DFT (r2SCAN) predicts that wurtzite ZnS (space group P63mc) has a bulk modulus B of 78 GPa. Experiment gives it a bulk modulus of 76 GPa (single crystal).
DFT (PBE) predicts that BiCu₃O₂(SeO₃)₂Cl francisite has a formation energy per atom of -0.79 eV atom⁻¹.
optB88-vdW predicts that PrH2 (space group Fm-3m) has a formation energy per atom of -0.68 eV atom⁻¹. Experimentally, it has a formation enthalpy of -49.8 kcal/mol (from dissociation pressures).
DFT (PBE) gives GdPdBi (space group F4̄3m) a local spin moment on Gd of 6.96 μB.
B3LYP predicts that potassium dimolybdate (K₂Mo₂O₇) (space group P1̄) has an a of 7.072 Å, a b-axis lattice constant of 7.403 Å, a c of 7.750 Å, an α of 81.21 deg, a crystallographic angle β of 69.32 deg and a γ of 85.75 deg.
LAK predicts that tetragonal magnesium fluoride (remark: without LO-TO splitting) has a highest-frequency Γ mode without LO–TO splitting of 529 1/cm. Experimentally, it has a highest zone-centre phonon of 511.2 cm⁻¹ (rutile, single crystal, 300 K, Raman spectroscopy).
B3LYP predicts that Bi2Ga4O9 (space group Pbam) has a cell volume per atom of 13.6 Å³/atom. When Bi2Ga4O9 (Pbam) is measured, the volume is 11.52 Å³/atom (293 K, diffraction).
revPBE predicts that cubic strontium chloride has an a of 7.147 Å. Experiment gives it a = 6.98 Å (C1 (fluorite or antifluorite type)).
HSE06, corrected for spin-orbit coupling gives defect chalcopyrite cadmium indium telluride a theoretical minimum direct energy gap of 1.38 eV. As measured, it has a smallest direct gap of 1.25 eV.
revTPSS gives Cd2SiO4 (space group Fddd) an elastic stiffness c33 of 268 GPa, an elastic stiffness c44 of 22.5 GPa and an elastic stiffness c66 of 38.1 GPa.
revPBE gives EuSe2 (space group I4/mcm) a cell volume per atom of 27.1 Å³/atom.
TASK predicts that BaHgSe2 (space group Pmc21) (on the r2SCAN+rVV10 structure) has a theoretical minimum direct energy gap of 1.55 eV. Experimentally, it has a band gap of 1.56 eV (optical diffuse reflectance spectroscopy).
revPBE+D3 predicts that indium monotelluride-II has an ωTO(Γ) of 97.4 1/cm.
PET-OMATPES (a learned potential that was trained on r²SCAN), at its own relaxed structure and not DFT's gives L12 NbRh₃ a cell volume per atom of 14.6 Å³/atom. In the lab, it shows a volume of 14.43 Å³/atom (diffraction).
G₀W₀@r²SCAN predicts that AgTe (space group Pnma) (on the r2SCAN+rVV10 structure) has a theoretical minimum direct energy gap of 0.80 eV. In experiments on it, the band gap is 0.73 eV (orthorhombic).
r²SCAN+D4 predicts that B27 iron monoboride has a cell volume per atom of 8.0 Å³/atom. Experiment gives it a volume of 8.23 Å³/atom (300 K, diffraction).
DFT (PBEsol) predicts that C15 NbCo2 (space group Fd-3m) has a formation energy per atom of -0.20 eV atom⁻¹. In experiments on it, the formation enthalpy is -13.7 kcal/mol, or -0.198 eV/atom (298 K).
hybrid DFT (HSE06) gives HgCdSBr (space group Cmmm) a formation energy per atom of -0.32 eV atom⁻¹.
r²SCAN0 gives Y₃Sc₂Al₃O₁₂ garnet a cell volume per atom of 11.6 Å³/atom. In experiments on it, the volume is 11.55 Å³/atom (diffraction).
SCAN gives forsterite (magnesium orthosilicate) a cell volume per atom of 10.2 Å³/atom. Experiment gives it a volume of 10.37 Å³/atom (295 K, diffraction).
OFR2 predicts that PdPb2 (space group I4/mcm) has a formation energy per atom of -0.21 eV atom⁻¹.
DFT (r2SCAN) gives ytterbium arsenide (YbAs) (space group Fm3̄m) an atomization energy per atom of 3.85 eV atom⁻¹.
DFT (PBEsol) predicts that B4C (space group Cm) has a clamped-ion dielectric permittivity ε(∞) of 7.13.
MS2 predicts that HgF (space group I4/mmm) has a cell volume per atom of 18.5 Å³/atom. Experimentally, it has a volume of 18.25 Å³/atom (diffraction).